Simulation summary

1. GeSb2Se2Te2, atomically thin sheet, uniaxial strain of -0.75% parallel to the shortest primitive vector: r2SCAN+SOC theoretical band gap 0.22 eV
2. ordered W0.5Mo0.5Se2 [No. 59], under uniaxial strain of +1% in the [010] direction: PBE+D3(BJ) theoretical band gap 0.85 eV [experiment: W0.5Mo0.5Se2 (monolayer, P63/mmc): optical gap 1.57 eV (monolayer, 300 K, photoluminescence)]
3. BaIn2 [No. 129], uniaxial [110] strain of -4.5%, laterally clamped: PBE+D3 theoretical band gap 0.00 eV
4. ordered Ga0.5Al0.5N [No. 10]: PBE+D3(BJ) theoretical band gap 1.81 eV
5. Ga2O3 (gallium sesquioxide) [No. 148]: GGA-PBEsol theoretical band gap 2.66 eV [experiment: Ga2O3 (C2/m): band gap 4.9 eV (direct)]
6. LuPb2NbO6 [No. 123]: GGA-PBE theoretical band gap 0.62 eV
7. B4 zinc monoxide: HSE06@PBE theoretical band gap 2.56 eV [experiment: band gap 3.3 eV (298 K)]
8. ordered Ti0.5Hf0.5O2 [No. 65]: GGA-PBE (remark: doubtful) theoretical band gap 2.06 eV [experiment: Ti0.5Hf0.5O2 (orthorhombic, Pbcn): optical gap 3.42 eV (film, annealed, indirect allowed transition, XPS Hf:Ti 0.38:0.62, optical absorption)]
9. InBN2 [No. 115]: HSE06@PBE theoretical band gap 1.80 eV
10. ordered ScAl0.5Ga0.5O3 [No. 148], at 15 GPa: PBE0 theoretical band gap 7.09 eV
11. ordered GaP0.75As0.25 [No. 38], at 1.5 GPa: HSEsol theoretical band gap 1.96 eV [experiment: GaP0.75As0.25 (alloy, F-43m): band gap 2.12 eV (300 K, indirect, single-crystal epitaxial film, optical measurement)]
12. Na2LiGa3S3Se3 [No. 157], P31m ordered phase, 67% dissimilar pairs: HSEsol theoretical band gap 1.72 eV